Task: estimate the EAM (force field) result for Ta2Mo5 (R-3m) (+2% equibiaxial strain in (10-10)).
Answer: cell volume per atom 16.6 Å³ per atom

Task: estimate the DFT-r2SCAN result for YSc2Hf3N6 (C2/m) (+2% biaxial strain in the (010) plane).
Answer: cell volume per atom 12.3 Å³ per atom

Q: What does r²SCAN+D3(BJ) give for CdI2-type nickel(IV) oxide (uniaxial strain ∥ [1-100]: +1.6%)?
A: The cell volume per atom is 9.8 Å³ per atom.

Task: estimate the DFT-PBEsol result for cubic perovskite SrNbO3 (Pm-3m).
Answer: cell volume per atom 13.0 Å³ per atom
Experimentally, SrNbO3 (Pnma) has a volume of 13.07 Å³/atom (diffraction).

Task: estimate the DFT-HSE06 result for ZnSiBiSb (I2_12_12_1).
Answer: cell volume per atom 28.9 Å³ per atom

Q: What does DFT (LDA) give for C5Cl2BrI2N (P2_1/c)?
A: The cell volume per atom is 20.4 Å³ per atom.

Task: estimate the DFT-r2SCAN result for SiC (P21/m) (at 2.5 GPa).
Answer: cell volume per atom 10.4 Å³ per atom
In the lab, SiC (R3m) at ambient pressure shows a volume of 10.33 Å³/atom (diffraction).

Task: estimate the DFT-r2SCAN result for Sr3LaAg4 (R-3m).
Answer: cell volume per atom 29.0 Å³ per atom

Q: What does DFT-PBEsol give for Ca2CdPBi (Cmc2_1)?
A: The cell volume per atom is 26.2 Å³ per atom.

Task: estimate the r²SCAN+D3(BJ) result for mercury(I) iodide (Pm-3m) (under 0.5 GPa).
Answer: cell volume per atom 29.9 Å³ per atom
In experiments on HgI (I4/mmm) at ambient pressure, the volume is 35.39 Å³/atom (diffraction).

Task: estimate the DFT-HSE06 result for Co5PdGe3 (Amm2) (remark: doubtful).
Answer: cell volume per atom 13.3 Å³ per atom

Q: What does DFT-r2SCAN give for Pb4N2HBr (R-3m)?
A: The cell volume per atom is 20.7 Å³ per atom.

Task: estimate the DFT-PBEsol result for IrPd (I4_1/amd).
Answer: cell volume per atom 14.2 Å³ per atom

Q: What does PET-MAD-S 1.6+D3(BJ) (machine-learned potential) give for La2STeH2 (P-3m1) (uniaxial strain ∥ [1-100]: +2%)?
A: The cell volume per atom is 20.4 Å³ per atom.

Q: What does DFT (LDA) give for zinc-blende InSb (F-43m)?
A: The cell volume per atom is 33.7 Å³ per atom.
Experiment gives InSb (F-43m) a volume of 33.85 Å³/atom (diffraction).

Task: estimate the DFT-PBEsol result for delta-AuSn (P6_3/mmc) (+1% equibiaxial strain in (0001)).
Answer: cell volume per atom 22.8 Å³ per atom
As measured, unstrained AuSn (P63/mmc) has a volume of 22.35 Å³/atom (diffraction).

Q: What does rigid-ion Morse (force field) give for strontium tin oxide (Imma) (+1% equibiaxial strain in (100))?
A: The cell volume per atom is 13.6 Å³ per atom.
When unstrained SrSnO3 (Pnma) is measured, the volume is 13.13 Å³/atom (diffraction).

Task: estimate the r²SCAN+D4 result for ordered In0.75Ga0.25S (P3m1).
Answer: cell volume per atom 25.3 Å³ per atom

Q: What does DFT-r2SCAN give for Cu2Sc3AlO8 (R-3m)?
A: The cell volume per atom is 11.3 Å³ per atom.

Task: estimate the MS0 result for Mn (P63/mmc).
Answer: cell volume per atom 10.2 Å³ per atom
When Mn (I-43m) is measured, the volume is 12.21 Å³/atom (298 K, diffraction).

Q: What does DFT-r2SCAN give for GdSb2O4Cl (P4/mmm)?
A: The cell volume per atom is 15.8 Å³ per atom.

Q: What does DFT (LDA) give for α-LiBi?
A: The cell volume per atom is 22.3 Å³ per atom.

Q: What does DFT-HSE06 give for SrMgPd2Cd (I-4m2)?
A: The cell volume per atom is 22.7 Å³ per atom.

Task: estimate the AM05 result for Ti3Sn (Cmcm) (-3% biaxial strain in the (001) plane).
Answer: cell volume per atom 16.6 Å³ per atom